First-principles data

ZrCl3 [P6_3/mcm, hexagonal] by rev-vdW-DF2 → volume 26.4 Å³/atom [experimental value: ZrCl3 (C2/m): volume 40.84 Å³/atom (diffraction)]
PtCu2 [C2/m, monoclinic], biaxial ε∥ = +1%, (001) plane by MEAM (force field) → volume 13.1 Å³/atom
SnReSSe3 [P3m1], -3% biaxial strain in the (0001) plane by PBE+D3(BJ) → volume 21.1 Å³/atom
tetragonal scheelite NaO4I, biaxial ε∥ = +3%, (001) plane by optB88-vdW → volume 15.0 Å³/atom [experimental value: unstrained NaO4I (I41/a): volume 14.18 Å³/atom (diffraction)]
In4S5Se [C2, monoclinic] by SevenNet-0+D3(BJ) (machine-learned potential) → volume 22.7 Å³/atom
In2Ga2SSe3 [P3m1] by PBE+D3(BJ) → volume 26.1 Å³/atom
fcc Pb by PBE → volume 32.2 Å³/atom [experimental value: volume 30.32 Å³/atom (diffraction)]
ZnSiS3 [R3c], -1% uniaxial strain along [0001] by PET-OMat-S (machine-learned potential) → volume 17.2 Å³/atom
SrMgHfZrO6 [Pmm2, orthorhombic], at 2 GPa by PBEsol → volume 13.8 Å³/atom
Li2NiSiO4 [Fmm2] by PBEsol → volume 10.0 Å³/atom
cinnabar HgTe, under uniaxial strain of -0.75% in the [1-100] direction by PET-OMAD-S+D3(BJ) (machine-learned potential) → volume 27.5 Å³/atom [experimental value: unstrained HgTe (F-43m): volume 33.85 Å³/atom (diffraction)]
La2AlInGeSi [Imm2, orthorhombic], under uniaxial strain of -0.75% in the [100] direction by PBEsol → volume 23.7 Å³/atom
Cu by r2SCAN → volume 11.5 Å³/atom [experimental value: volume 11.81 Å³/atom (diffraction)]
K3CoF5 [I4/mcm, tetragonal] by PBE+U → volume 18.1 Å³/atom
HfZrN2 [Pmma, orthorhombic] by PBEsol → volume 11.6 Å³/atom
MnPS3 [C2/m, monoclinic] by rev-vdW-DF2 (remark: not the ground state) → volume 20.1 Å³/atom
Sn5SSeTe3 [I4mm, tetragonal] by PBE → volume 30.8 Å³/atom
La2PtCdGe2 [P-6m2, hexagonal] by PET-OMAD-S (machine-learned potential) → volume 23.5 Å³/atom
TaVO4 [Cmmm, orthorhombic] by CHGNet 0.3.0 (machine-learned potential) → volume 11.5 Å³/atom
Zn4S3Se [P3m1] by CHGNet 0.3.0 (machine-learned potential) → volume 21.0 Å³/atom
La2PdNiSi4 [Amm2] by PBEsol → volume 18.5 Å³/atom
MnFePt [Fmm2, orthorhombic] by PET-OMat-S (machine-learned potential) → volume 14.2 Å³/atom
Ge2Sn [P3m1] by GFN1-xTB (tight binding) → volume 26.9 Å³/atom
SnSiGe2 [I-42d, tetragonal], under uniaxial strain of +2% in the [001] direction by PET-MAD-S 1.6 (machine-learned potential) → volume 24.9 Å³/atom